Simulation summary

## jeppeite (Ti<sub>6</sub>K<sub>2</sub>O<sub>13</sub>)
HSE results
ΔH<sub>f</sub>: -3.07 eV atom⁻¹

## YbAl2 (Fd-3m)
revPBE results
ΔH<sub>f</sub>: -0.40 eV atom⁻¹

## SnPtHf (F-43m, No. 216)
r²SCAN results
ΔH<sub>f</sub>: -1.08 eV atom⁻¹

## Sn<sub>3</sub>Lu<sub>5</sub> (P6<sub>3</sub>/mcm, No. 193)
vdW-DF2 results
ΔH<sub>f</sub>: -0.46 eV atom⁻¹

## vulcanite CuTe (Pmmn, No. 59)
rVV10 results
ΔH<sub>f</sub>: 0.00 eV atom⁻¹
measured: formation enthalpy -23.6 kJ/mol (powder, 298 K, emf)

## Ag<sub>2</sub>KPS<sub>4</sub> (I-42m, No. 121)
LDA results
ΔH<sub>f</sub>: -0.51 eV atom⁻¹

## MoSi2-type Al<sub>2</sub>Os
HSEsol results
ΔH<sub>f</sub>: -0.72 eV atom⁻¹

## InF<sub>3</sub> (R-3c, No. 167)
r2SCAN+D4 results
ΔH<sub>f</sub>: -2.82 eV atom⁻¹
measured: formation enthalpy -1189 kJ/mol